First-principles data

- PbSiSn₂ (space group C2/m, monoclinic): optB86b-vdW density of states within about 0.4 eV of the Fermi level 0.220 states/eV per atom
- InAl6Sb3As4 (space group C2/m), at 8 GPa: HSEsol density of states within about 0.4 eV of the Fermi level 0.259 states/eV per atom
- Fe₃RuSc₄ (space group Im-3m, cubic): WC density of states within about 0.4 eV of the Fermi level 1.315 states/eV per atom, spin polarisation near the Fermi level -58.83 %, largest spin moment on one atom 1.056 μB
- L10 MnPt, +0.75% biaxial strain in the (110) plane: TM density of states within about 0.4 eV of the Fermi level 0.469 states/eV per atom, largest spin moment on one atom 3.769 μB; vs measured: unstrained MnPt (P4/mmm): ordered moment 4.3 μB (for Mn, at room temperature)
- NiRhSi4 (space group P4/mmm): LAK (remark: doubtful) density of states within about 0.4 eV of the Fermi level 0.222 states/eV per atom
- Cu₂Ge₂Zr (space group Fmmm, orthorhombic): HSE06 density of states within about 0.4 eV of the Fermi level 0.264 states/eV per atom, highest zone-centre vibration of the computed cell 313.8 cm⁻¹
- AgAu₂O₂ (space group C2/m, monoclinic): PBEsol density of states within about 0.4 eV of the Fermi level 0.412 states/eV per atom, highest zone-centre vibration of the computed cell 597.2 cm⁻¹, energy of mixing from Au3O2 and Ag3O2 in the R-3m structure -32.53 meV/atom
- titanium trialuminide (TiAl₃) (space group I4/mmm, tetragonal), on the lattice of CrAl3: PBEsol density of states within about 0.4 eV of the Fermi level 0.490 states/eV per atom, highest zone-centre vibration of the computed cell 410.5 cm⁻¹